{"formula": "zinc-blende BP", "expt.": "volume 11.77 Å³/atom (diffraction)", "xc": "HSE06", "mean atomic volume [A^3/atom]": 11.6}
{"formula": "triclinic TlFeCO6Se", "sg": "P1", "xc": "r2SCAN+U+rVV10", "mean atomic volume [A^3/atom]": 13.7}
{"formula": "hexagonal Ta4CsSi8N16", "sg": "P-6m2", "xc": "r2SCAN+rVV10", "mean atomic volume [A^3/atom]": 13.2}
{"formula": "triclinic BiNiO5As", "sg": "P-1", "expt.": "volume 12.98 Å³/atom (diffraction)", "xc": "HSE06", "mean atomic volume [A^3/atom]": 13.2}
{"formula": "cubic Al4InTl3Na4K4F24", "sg": "P-43m", "xc": "r2SCAN+rVV10", "mean atomic volume [A^3/atom]": 13.5}
{"formula": "monoclinic Zr9C6As4", "sg": "C2/m", "xc": "r2SCAN", "mean atomic volume [A^3/atom]": 16.2}
{"formula": "Os2Al2Si", "sg": "P4/mmm", "xc": "r2SCAN", "mean atomic volume [A^3/atom]": 13.4}
{"formula": "tetragonal Mn4CrSi2", "sg": "P4/nmm", "xc": "r2SCAN", "mean atomic volume [A^3/atom]": 12.7}